Calculated properties

We ran rev-vdW-DF2 on ZrP2O6F2 (P-3m1, No. 164) and found that its c33 is 17.14 GPa, its c44 is 27.29 GPa and its Poisson's ratio (Voigt–Reuss–Hill average) is 0.190.
When the lithium silver scandium selenide LiAgSc2Se4 (I-4, No. 82) is calculated with r²SCAN, the c33 is 50.10 GPa, the c44 is 13.02 GPa, the Poisson's ratio (Voigt–Reuss–Hill average) is 0.391, the polycrystalline longitudinal sound velocity is 3.609 km s⁻¹, the aggregate shear-wave velocity VS is 1.526 km s⁻¹ and the Debye temperature (elastic) is 171.2 K.
When YLa3O6 (R-3) is calculated with PBEsol, the c33 is 114.2 GPa, the c44 is 45.33 GPa, the Poisson's ratio (Voigt–Reuss–Hill average) is 0.279, the polycrystalline longitudinal sound velocity is 5.356 km s⁻¹, the aggregate shear-wave velocity VS is 2.966 km s⁻¹ and the Debye temperature (elastic) is 380.4 K.
When the barium strontium magnesium hydride BaSrMgH6 (P3m1, No. 156) is calculated with r²SCAN, the c33 is 81.13 GPa, the c44 is 34.66 GPa, the Poisson's ratio (Voigt–Reuss–Hill average) is 0.182, the polycrystalline longitudinal sound velocity is 4.984 km s⁻¹, the aggregate shear-wave velocity VS is 3.109 km s⁻¹ and the Debye temperature (elastic) is 432.4 K.
When the indium silver cobalt antimonide In3Ag2Co2Sb3 (P3m1, No. 156) (on the lattice of In3Cu2Co2Sb3) is calculated with PBEsol, the c33 is 190.0 GPa, the c44 is 53.24 GPa, the Poisson's ratio (Voigt–Reuss–Hill average) is 0.377, the polycrystalline longitudinal sound velocity is 4.409 km s⁻¹, the aggregate shear-wave velocity VS is 1.961 km s⁻¹ and the Debye temperature (elastic) is 247.2 K.
We ran HSE06 on the tantalum indium tin carbide Ta4InSnC2 (P-6m2, No. 187) and found that its c33 is 308.6 GPa, its c44 is 112.7 GPa, its Poisson's ratio (Voigt–Reuss–Hill average) is 0.273, its polycrystalline longitudinal sound velocity is 4.987 km s⁻¹, its aggregate shear-wave velocity VS is 2.787 km s⁻¹ and its Debye temperature (elastic) is 370.3 K.
When InBi2Se4 (R-3m) is calculated with rVV10, the c33 is 48.73 GPa, the c44 is 20.71 GPa and the Poisson's ratio (Voigt–Reuss–Hill average) is 0.337.
We ran HSE06 on the zinc telluride ZnTe (R3m, No. 160) and found that its c33 is 93.81 GPa, its c44 is 20.32 GPa, its Poisson's ratio (Voigt–Reuss–Hill average) is 0.283, its polycrystalline longitudinal sound velocity is 3.790 km s⁻¹, its aggregate shear-wave velocity VS is 2.083 km s⁻¹ and its Debye temperature (elastic) is 225.0 K. Experimentally, ZnTe (F-43m) has a Poisson's ratio of 0.3, a longitudinal speed of sound of 3.8 km/s (298 K) and a Debye temperature of 220 K (from elastic constants, from measured elastic constants).
When BaAlTe2F (P4/mmm, No. 123) is calculated with r²SCAN, the c33 is 98.37 GPa, the c44 is 36.12 GPa, the Poisson's ratio (Voigt–Reuss–Hill average) is 0.229, the polycrystalline longitudinal sound velocity is 4.218 km s⁻¹, the aggregate shear-wave velocity VS is 2.500 km s⁻¹ and the Debye temperature (elastic) is 278.0 K.
We ran HSE06 on the yttrium titanium germanide YTiGe (P4/nmm, No. 129) and found that its c33 is 146.4 GPa, its c44 is 62.62 GPa, its Poisson's ratio (Voigt–Reuss–Hill average) is 0.248, its polycrystalline longitudinal sound velocity is 5.528 km s⁻¹, its aggregate shear-wave velocity VS is 3.201 km s⁻¹ and its Debye temperature (elastic) is 384.0 K.
We ran r²SCAN on the magnesium lithium tin sulfide MgLi2SnS4 (I-42m, No. 121) and found that its c33 is 50.51 GPa, its c44 is 23.68 GPa, its Poisson's ratio (Voigt–Reuss–Hill average) is 0.311, its polycrystalline longitudinal sound velocity is 4.952 km s⁻¹, its aggregate shear-wave velocity VS is 2.594 km s⁻¹ and its Debye temperature (elastic) is 307.6 K.
We ran PBEsol on the Ta-Fe compound Ta7Fe (I4/mmm, No. 139) and found that its c33 is 313.7 GPa, its c44 is 64.64 GPa, its Poisson's ratio (Voigt–Reuss–Hill average) is 0.355, its polycrystalline longitudinal sound velocity is 4.312 km s⁻¹, its aggregate shear-wave velocity VS is 2.043 km s⁻¹ and its Debye temperature (elastic) is 268.0 K.
When the lanthanum cobalt arsenide LaCoAs (I4_1md, No. 109) is calculated with r²SCAN (remark: doubtful: a missing or small moment may come from starting with too little spin, or none), the c33 is 171.9 GPa and the c44 is 35.94 GPa.
When MgMnTeO6 (P312) is calculated with r²SCAN (remark: not the ground state), the c33 is 171.8 GPa, the c44 is 61.52 GPa, the largest local magnetic moment (spin contribution) is 2.794 μB, the Poisson's ratio (Voigt–Reuss–Hill average) is 0.258, the polycrystalline longitudinal sound velocity is 6.857 km s⁻¹ and the aggregate shear-wave velocity VS is 3.918 km s⁻¹.
We ran r²SCAN on ordered Sr0.8Ca0.2O (I4/m, No. 87) and found that its c33 is 190.7 GPa, its c44 is 58.27 GPa, its Poisson's ratio (Voigt–Reuss–Hill average) is 0.232, its polycrystalline longitudinal sound velocity is 6.205 km s⁻¹, its aggregate shear-wave velocity VS is 3.664 km s⁻¹ and its Debye temperature (elastic) is 473.8 K.
When Hf2RuNiBi2 (I-42d) is calculated with HSE06, the c33 is 228.2 GPa, the c44 is 62.27 GPa, the Poisson's ratio (Voigt–Reuss–Hill average) is 0.290, the polycrystalline longitudinal sound velocity is 4.206 km s⁻¹, the aggregate shear-wave velocity VS is 2.288 km s⁻¹ and the Debye temperature (elastic) is 276.9 K.
When the Ti-Mo-Co-Ni compound Ti2MoCo6Ni3 (R3m, No. 160) is calculated with PBEsol, the c33 is 467.4 GPa, the c44 is 109.1 GPa, the Poisson's ratio (Voigt–Reuss–Hill average) is 0.285, the polycrystalline longitudinal sound velocity is 6.793 km s⁻¹, the aggregate shear-wave velocity VS is 3.726 km s⁻¹ and the Debye temperature (elastic) is 554.2 K.
We ran PBEsol on rhombohedral KNbO3 and found that its c33 is 239.8 GPa, its c44 is 36.18 GPa, its Poisson's ratio (Voigt–Reuss–Hill average) is 0.341, its polycrystalline longitudinal sound velocity is 6.534 km s⁻¹, its aggregate shear-wave velocity VS is 3.212 km s⁻¹ and its Debye temperature (elastic) is 458.8 K.
When the cesium potassium iodide CsK2I3 (P-3m1, No. 164) is calculated with HSE06, the c33 is 14.82 GPa, the c44 is 7.95 GPa, the Poisson's ratio (Voigt–Reuss–Hill average) is 0.278, the polycrystalline longitudinal sound velocity is 2.282 km s⁻¹, the aggregate shear-wave velocity VS is 1.265 km s⁻¹ and the Debye temperature (elastic) is 113.9 K.
We ran HSE12 on the Ca-In compound Ca2In (P-62m, No. 189) (on the lattice of Sr2In) and found that its c33 is 18.71 GPa, its c44 is 15.03 GPa, its Poisson's ratio (Voigt–Reuss–Hill average) is 0.114, its polycrystalline longitudinal sound velocity is 3.240 km s⁻¹, its aggregate shear-wave velocity VS is 2.138 km s⁻¹ and its Debye temperature (elastic) is 202.5 K.
We ran PBEsol on MgIn2SiN4 (I-42m, No. 121) and found that its c33 is 187.6 GPa, its c44 is 109.8 GPa, its Poisson's ratio (Voigt–Reuss–Hill average) is 0.296, its polycrystalline longitudinal sound velocity is 6.803 km s⁻¹, its aggregate shear-wave velocity VS is 3.659 km s⁻¹ and its Debye temperature (elastic) is 518.4 K.
We ran r²SCAN on the potassium silver arsenide K5AgAs2 (R-3m, No. 166) (on the lattice of Rb5AgAs2) and found that its c33 is 34.24 GPa, its c44 is 2.49 GPa, its Poisson's ratio (Voigt–Reuss–Hill average) is 0.307, its polycrystalline longitudinal sound velocity is 2.628 km s⁻¹, its aggregate shear-wave velocity VS is 1.387 km s⁻¹ and its Debye temperature (elastic) is 139.4 K.
When the titanium tantalum indium carbide Ti3TaIn2C2 (P3m1, No. 156) is calculated with r²SCAN, the c33 is 269.3 GPa, the c44 is 102.6 GPa, the Poisson's ratio (Voigt–Reuss–Hill average) is 0.212, the polycrystalline longitudinal sound velocity is 6.080 km s⁻¹, the aggregate shear-wave velocity VS is 3.675 km s⁻¹ and the Debye temperature (elastic) is 489.5 K.
When CdMg5SSe5 (P3m1, No. 156) is calculated with r²SCAN, the c33 is 80.98 GPa, the c44 is 15.73 GPa, the Poisson's ratio (Voigt–Reuss–Hill average) is 0.349, the polycrystalline longitudinal sound velocity is 4.630 km s⁻¹, the aggregate shear-wave velocity VS is 2.228 km s⁻¹ and the Debye temperature (elastic) is 251.6 K.